Q: What does PBE give for kagome LuMn6Sn6 (P6/mmm) (+1% biaxial strain in the (0001) plane)?
A: The density of states within about 0.4 eV of the Fermi level is 0.578 states/eV per atom, the spin polarisation near the Fermi level is -17.32 %, the largest spin moment on one atom is 2.266 μB, the energy relative to the unstrained cell is 2.686 meV/atom and the mean in-plane stress, positive in tension is 2.570 GPa.
Experimentally, unstrained LuMn6Sn6 (P6/mmm) has an ordered moment of 2.14 μB (for Mn, 2 K, neutron diffraction).

Task: estimate the PBEsol result for monoclinic MnPd (C2/m) (P = 6 GPa).
Answer: density of states within about 0.4 eV of the Fermi level 0.775 states/eV per atom and largest spin moment on one atom 3.436 μB
Experimentally, MnPd (CuAuI type, P4/mmm) at ambient pressure has an ordered moment of 4.4 μB (for Mn, 298 K, neutron diffraction).

Task: estimate the r2SCAN result for tetragonal CrFeRh2 (I4/mmm).
Answer: density of states within about 0.4 eV of the Fermi level 1.089 states/eV per atom, spin polarisation near the Fermi level 7.56 % and largest spin moment on one atom 2.997 μB

Task: estimate the PBEsol result for V2TaMoP4 (P-6m2).
Answer: density of states within about 0.4 eV of the Fermi level 0.414 states/eV per atom

Task: estimate the PBE result for hexagonal ordered Ta0.5Nb0.5C (P-6) (P = 8 GPa).
Answer: density of states within about 0.4 eV of the Fermi level 0.558 states/eV per atom

Task: estimate the RPBE result for Pb3ZrNb2O9 (P4mm).
Answer: density of states within about 0.4 eV of the Fermi level 0.285 states/eV per atom

Q: What does PBEsol give for tetragonal Ti2Rh5Co2Al5 (P4mm)?
A: The density of states within about 0.4 eV of the Fermi level is 0.565 states/eV per atom, the spin polarisation near the Fermi level is 2.44 % and the largest spin moment on one atom is 0.348 μB.

Q: What does PW91 give for cubic Zr4Co7Ge6 (Im-3m)?
A: The density of states within about 0.4 eV of the Fermi level is 0.501 states/eV per atom.

Task: estimate the AM05 result for hexagonal MoC (P63/mmc).
Answer: density of states within about 0.4 eV of the Fermi level 0.370 states/eV per atom

Q: What does PBEsol give for hexagonal La2Ni8AlGa (P-6m2) (+4.5% [1-100]/[0001] shear strain)?
A: The density of states within about 0.4 eV of the Fermi level is 0.680 states/eV per atom, the energy relative to the unstrained cell is 5.735 meV/atom and the shear stress is 2.821 GPa.

Q: What does revPBE+D3(BJ) give for trigonal Sn2S2SeTe (P3m1) (-1.5% strain along the [0001] axis, no transverse cell relaxation)?
A: The density of states within about 0.4 eV of the Fermi level is 0.256 states/eV per atom.

Task: estimate the r2SCAN result for cubic ordered Mg0.5Hg0.5Te (Fd-3m).
Answer: density of states within about 0.4 eV of the Fermi level 0.409 states/eV per atom

Q: What does PBE+D3(BJ) give for hexagonal VW2MoS8 (P-6m2)?
A: The density of states within about 0.4 eV of the Fermi level is 0.153 states/eV per atom, the spin polarisation near the Fermi level is -23.30 % and the largest spin moment on one atom is 0.718 μB.

Q: What does PBE give for orthorhombic NiSi (Pnma)?
A: The density of states within about 0.4 eV of the Fermi level is 0.292 states/eV per atom.

Q: What does PBEsol give for trigonal Mo2WS9 (P-3m1)?
A: The density of states within about 0.4 eV of the Fermi level is 0.668 states/eV per atom.

Task: estimate the WC result for tetragonal Ti5RuAl10 (P4mm).
Answer: density of states within about 0.4 eV of the Fermi level 0.538 states/eV per atom